Computed values

GaAl2N3 in P3m1, -2% uniaxial strain along [0001] by DFT-PBEsol -> ΔE vs. the undeformed cell 5.558 meV per atom, uniaxial stress σ (positive in tension) -7.929 GPa
Pb₃HgSeTe₃ in #38 by GFN1-xTB (tight binding) (remark: doubtful: it relaxed to a cell whose proportions differ from the given one's by over 8%) -> K0 85 GPa
Zr3Si in Pm-3n by DFT-PBEsol -> calculated electronic band gap 0.00 eV; vs lab value: Zr3Si (Ti3P type, P42/n): band gap 0 eV (a metal, no gap)
Sc₂RhPt in #123 by DFT-r2SCAN -> formation energy -1.21 eV/atom
Zr2PdSb3 in P-4m2, +3% biaxial strain in the (001) plane by PBEsol+DMFT -> largest long-lived d-shell local moment in the paramagnetic state 0.021 Bohr magnetons, max. instantaneous d moment 0.750 Bohr magnetons, quasiparticle mass enhancement 1.008
Sr3ZnO in Pm-3m by MACE-MPA-0 (machine-learned potential) -> polycrystalline longitudinal sound velocity 3.878 km s⁻¹, polycrystalline transverse sound velocity 2.367 km s⁻¹, θD^el 256.6 K
AgCu₂AsO₄ in #31 by DFT-r2SCAN -> G_Hill 27.39 GPa, Hill Young's modulus EH 74.65 GPa, Poisson's ratio (Hill) 0.363, polycrystalline longitudinal sound velocity 4.531 km s⁻¹, polycrystalline transverse sound velocity 2.102 km s⁻¹, θD^el 303.6 K
Ca₂MgO₃ in #164 by SG4 -> wavenumber of the lowest-lying optical phonon at the Brillouin zone centre (negative if imaginary) 162.8 1/cm, ⟨ε∞⟩ 3.770, zero-frequency electronic refractive index (directional average) 1.942, double refraction (ne − no) -0.003
Ag2HgCl3I in P1 by PET-OMat-S (machine-learned potential) -> wavenumber of the lowest-lying optical phonon at the Brillouin zone centre (negative if imaginary) 27.15 1/cm
SrNbNO₂ in #108, +1% [110] uniaxial strain by DFT-r2SCAN -> ΔE vs. the undeformed cell 1.024 meV per atom, uniaxial stress σ (positive in tension) 2.429 GPa
wurtzite SiGe in P63mc by r2SCANh -> calculated minimum vertical band gap 1.274 eV
Cs₆Te₂SeS in #143 by LDA+SOC (remark: doubtful: it includes the strain energy of another functional's geometry) -> formation energy -1.05 eV/atom
PdAu₅ in #65 by r2SCAN+rVV10 -> formation energy -0.07 eV/atom
CsIn₂NbTe₄ in #121 by DFT-PBEsol (remark: doubtful) -> static εr 22.1
La₂RhZnC in #123 by DFT-HSE06 -> DOS within ~0.2 eV of EF 0.527 states/eV per atom, G_Hill 40.94 GPa, Hill Young's modulus EH 106.7 GPa, C11 155.2 GPa, C12 36.26 GPa, C13 40.95 GPa
Ti₂N₂O in #139 by DFT-PBEsol -> volume 14.0 Å^3/atom
Rb₅LiSOTe in #99 by r2SCAN+D3(BJ)-ATM -> calculated electronic band gap 1.73 eV
Sr₂Al₃Ge in #25 by DFT-HSE06 -> DOS within ~0.2 eV of EF 0.262 states/eV per atom
hexagonal close-packed aluminium by AM05 -> DOS within ~0.2 eV of EF 0.407 states/eV per atom, average band velocity magnitude at EF 14.90 10⁵ m/s, polarization-averaged intraband plasma energy 12.72 eV, Drude ħω_p (ab-plane component) 12.46 eV, Drude plasma energy ħω_p along the c axis 13.24 eV, ρ × λ (directional average) 4.758 10⁻¹⁶ Ω m²; vs lab value: Al (Fm-3m): plasma energy 14.9 eV, plasma energy 12.3 eV (Drude fit to optical data), product of resistivity and mean free path 7.6 10⁻¹⁶ Ω m² (single crystal, by Fuchs' model, residual resistivity against thickness)
Hf₂ZrNi in #123 by rSCAN -> DOS within ~0.2 eV of EF 0.855 states/eV per atom, average band velocity magnitude at EF 3.228 10⁵ m/s
Al₃B₂P₅ in #44 by DFT-PBEsol -> formation energy -0.34 eV/atom
YZrNi₄Al₂ in #187, fixed ScZrNi₄Al₂ cell by DFT-PBEsol -> ρ(300 K) 20.9 μΩ cm
CsInO₂ in #166 by PET-OMAD-S (machine-learned potential) -> C44 30.66 GPa, Poisson's ratio (Hill) 0.290, polycrystalline longitudinal sound velocity 4.629 km s⁻¹, polycrystalline transverse sound velocity 2.516 km s⁻¹, θD^el 327.3 K
Ba3In2As3P in C2, at 2 GPa by HISS -> calculated minimum vertical band gap 1.800 eV